| crystal | space group | system | method | remark | result | experimental value |
|---|---|---|---|---|---|---|
| ordered AlP0.5Sb0.5 | R3m | at 3 GPa | SOGGA11-X | - | calculated Eg (direct) 2.853 eV | - |
| BaLaCoSe4 | I4mm | - | r2SCAN | - | D_calc 5.953 g/cc; ⟨dNN⟩ 2.634 angstrom; cell parameter a 4.561 angstrom; unit-cell parameter c 17.46 angstrom; d_avg (Se site to first-shell neighbours) 2.440 angstrom | - |
| F6GaNi | R-3 | - | SCAN+rVV10 | doubtful: a missing or small moment may come from starting with too little spin, or none | maximum local spin moment 1.051 μB | - |
| Al4N2PSb | P-4m2 | - | MACE-MPA-0 (machine-learned potential) | - | frequency of the lowest Γ-point optical mode (negative values denote imaginary frequencies) 81.16 cm-1 | - |
| AuBaP3Si2 | P2_1/m | - | PBEsol | without LO-TO splitting | highest optical phonon frequency at Γ 494 cm-1 | - |
| Mn2RhB2 | Cmmm | +1.5% shear strain between [010] and [001] | PBEsol | - | frequency of the lowest Γ-point optical mode (negative values denote imaginary frequencies) 137.2 cm-1 | - |
| LuAlWO6 | P312 | - | LAK | - | calculated Eg (direct) 3.709 eV | - |
| LiScS2 | I41/amd | - | TPSS | doubtful: it includes the strain energy of another functional's geometry | formation enthalpy -1.85 eV atom⁻¹ | - |
| AlSb (aluminum antimonide) | - | +2% uniaxial strain along [110] | RS-DDH | - | calculated Eg (direct) 1.785 eV | unstrained AlSb (F-43m): smallest direct gap 2.3 eV |
| HfGa2Al3 | P-4m2 | - | PBEsol | - | mean atomic volume 17.5 Å³/atom | - |
| Al3NiRu2 | Cmmm | - | OFR2 | - | formation enthalpy -0.72 eV atom⁻¹ | - |
| B2Ir2La | Fddd | - | SevenNet-l3i5 (machine-learned potential) | - | mean atomic volume 15.5 Å³/atom | - |
| hexagonal iron germanide | - | +1.5% biaxial strain in the (10-10) plane | PBEsol | - | frequency of the lowest Γ-point optical mode (negative values denote imaginary frequencies) 125.5 cm-1 | - |
| Cu2ZnGeTe4 | I-4 | -0.5% biaxial strain in the (001) plane | HSE06 | - | mean atomic volume 27.4 Å³/atom | - |
| AuCu | I4_1/amd | - | RPA@r²SCAN | - | formation enthalpy -0.07 eV atom⁻¹ | AuCu (AuCu I, P4/mmm): formation enthalpy -17.9 kJ/mol (298 K) |
| CSe2TaV | P3m1 | - | RPA@r²SCAN | - | formation enthalpy -0.79 eV atom⁻¹ | - |